DFT results

| compound | symmetry | expt. | method | calculated energy gap [eV] |
|---|---|---|---|---|
| GaAlO₃ | Cm, no. 8 | GaAlO3 (alloy, R-3c): band gap 6.45 eV (film, XPS energy-loss onset) | GGA-PBE | 3.2 |